crystal; symmetry; case; theory; result; measured
Nd2LuGa5O12; I41/acd; U: 5, valence: 3, element: Nd; r2SCAN+U, with Nd³⁺ and U = 5 eV; "position of the highest filled 4f level by r2SCAN+U -1.7 eV; position of the lowest empty 4f level by r2SCAN+U 5.4 eV"; -
tetragonal Zn3SiAs2Se2; P-4m2; temperature: 300; Boltzmann equation in r2SCAN+rVV10; "mean lattice thermal conductivity in r2SCAN with dispersion forces at 300 K 16.1 W/(m K); lattice thermal conductivity in its worst direction at 300 K by the Boltzmann equation in r2SCAN 12.45 W/(m K); ratio of the best direction's lattice thermal conductivity to the worst's at 300 K by the Boltzmann equation in r2SCAN 1.44; mean width of the phonons, as a share of their frequency, at 300 K by the Boltzmann equation in r2SCAN 0.85 %; share of the lattice thermal conductivity that is tunnelling between modes at 300 K by the Boltzmann equation in r2SCAN 0.70 %"; -
hexagonal HfZrN2; P6_3/mmc; -; isotropic Eliashberg theory in r2SCAN; superconducting temperature by isotropic Eliashberg theory 0.0 K; -
NdWN3; Pna21; -; r2SCANh; "density 9.76 g/cm³; energy above competing phases -61 meV/atom"; -
rhombohedral PtSnSe; R3; -; HSE06 with spin-orbit coupling; "excess of the least direct gap over the band gap by HSE06 with spin-orbit coupling 0.28 eV; narrowing of HSE06's band gap by spin-orbit coupling -0.01 eV"; -
monoclinic Li3Ti4NiPt3In3Sn; Cm; -; r2SCAN+rVV10; net magnetic moment 0.0 μB/atom; -
(211) orthorhombic ScTaB4 surface; Pbam; -; r2SCAN meta-GGA; surface energy 2.3 J/m2; -
(151) orthorhombic FeIr5 surface; Cmmm; -; r2SCAN meta-GGA; surface energy 2.7 J/m2; -
trigonal ZnAlNOF6; P3; -; r2SCAN+D3; bulk modulus 36 GPa; -
Cs2Li2TiO4; P-1; (100) surface; r2SCAN meta-GGA; surface energy 0.4 J/m2; -
orthorhombic Be2SiO4; Pnma; -; HSE06 hybrid DFT; computed least direct gap 8.11 eV; Be2SiO4 (R-3): band gap = 8.5 eV (single crystal, 300 K, estimate from VUV reflection and luminescence excitation spectra)
rhombohedral MgTiMoO6; R3; -; r2SCANh; formation energy -2.7 eV/atom; -
CsCl-type CaPd; -; -; DFT (PBEsol); phonon-limited resistivity at 300 K 8 μΩ cm; -
rhombohedral BaCdPbP2; R-3m; temperature: 300; derived from AMSET without the carriers' screening of phonons (r2SCAN's bands fitted to HSE06's, with spin-orbit coupling), and from the phonons' Boltzmann equation (r2SCAN+rVV10); peak figure of merit with holes at 600 K for the lattice scaled from 300 K 0.31; -
cubic NbO; Pm-3m; -; r2SCAN, with independent particles; "film's extinction coefficient k at 248 nm 1.62; film's refractive index n at 248 nm 1.89"; -
La2Al3O6N; P-421m; -; r2SCAN meta-GGA; bulk modulus 136 GPa; -
(10-10) θ-TaN surface; -; -; r2SCAN meta-GGA; surface energy 3.1 J/m2; -
Hf2ZrN4; Cmcm; -; r2SCAN meta-GGA; formation energy -1.9 eV/atom; -
orthorhombic TaCrB2; Amm2; spin-orbit: if heavy; the bands' velocities (r2SCAN, with PBEsol's spin-orbit correction); plasma energy in r2SCAN, with any correction for spin-orbit coupling 4.82 eV; -
tetragonal BeAlBS4; I-4; temperature: 300, grain: 20; Boltzmann equation in PET-MAD, on a structure that the potential relaxed and DFT didn't; "mean lattice thermal conductivity at 300 K by the Boltzmann equation in a learned potential 35.10 W/(m K); lattice thermal conductivity in its best direction at 300 K by the Boltzmann equation in a learned potential 37.37 W/(m K); lattice thermal conductivity in its worst direction at 300 K by the Boltzmann equation in a learned potential 30.56 W/(m K); ratio of the best direction's lattice thermal conductivity to the worst's at 300 K by the Boltzmann equation in a learned potential 1.22; mean lattice thermal conductivity with one isotope of each element at 300 K by the Boltzmann equation in a learned potential 35.88 W/(m K); mean width of the phonons, as a share of their frequency, at 300 K by the Boltzmann equation in a learned potential 0.45 %"; -
trigonal Li3CaSi8; P-3m1; -; r2SCAN meta-GGA; formation energy -0.1 eV/atom; -
rhombohedral Ge3As2Te6; R3m; -; rev-vdW-DF2; formation energy -0.1 eV/atom; -
tetragonal Mg2SeS; P-4m2; temperature: 300; Boltzmann equation in PET-MAD, on a structure that the potential relaxed and DFT didn't; "share of the lattice thermal conductivity that is tunnelling between modes at 300 K by the Boltzmann equation in a learned potential 0.40 %; share of the heat-carrying phonons' scattering that is by four-phonon collisions at 300 K by the Boltzmann equation in a learned potential 10.4 %; free path beyond which half of the heat is carried at 300 K by the Boltzmann equation in a learned potential 106.5 nm; lattice thermal conductivity along a at 300 K by the Boltzmann equation in a learned potential 23.48 W/(m K); lattice thermal conductivity along b at 300 K by the Boltzmann equation in a learned potential 23.48 W/(m K); lattice thermal conductivity along c at 300 K by the Boltzmann equation in a learned potential 18.27 W/(m K)"; -
Nowotny–Juza LiCdAs; -; -; r2SCAN meta-GGA; bulk modulus 52 GPa; -
chalcopyrite ZnGeAs2; -; temperature: 300; Boltzmann equation in PET-MAD, on a structure that the potential relaxed and DFT didn't; "share of the lattice thermal conductivity that is tunnelling between modes at 300 K by the Boltzmann equation in a learned potential 1.39 %; share of the heat-carrying phonons' scattering that is by four-phonon collisions at 300 K by the Boltzmann equation in a learned potential 8.5 %; free path beyond which half of the heat is carried at 300 K by the Boltzmann equation in a learned potential 164.1 nm; lattice thermal conductivity along a at 300 K by the Boltzmann equation in a learned potential 21.47 W/(m K); lattice thermal conductivity along b at 300 K by the Boltzmann equation in a learned potential 21.47 W/(m K); lattice thermal conductivity along c at 300 K by the Boltzmann equation in a learned potential 21.54 W/(m K)"; thermal conductivity = 0.11 W/(cm K) (300 K)
rhombohedral Sc2SiBSe; R3m; -; DFT (PBEsol); "shear modulus 87 GPa; Young's modulus 212 GPa"; -
Na2B4O7; I41cd; -; DD-RSH-CAM; computed excess of the least direct gap over the band gap by DD-RSH-CAM 0.00 eV; -
trigonal Li3AgPb2Te4; P-3m1; -; r2SCAN+rVV10; "shear modulus 18 GPa; Young's modulus 47 GPa"; -
spinel CoRh2O4; -; -; r2SCAN+U; bulk modulus 201 GPa; -
tetragonal Cu4GeO4; I-4m2; -; r2SCAN+U; "shear modulus 18 GPa; Young's modulus 49 GPa"; -
TiWRe2; R-3m; -; DFT (PBEsol); "shear modulus 150 GPa; Young's modulus 386 GPa"; -
rhombohedral Mg4Se3S; R3m; -; r2SCAN+rVV10; bulk modulus 71 GPa; -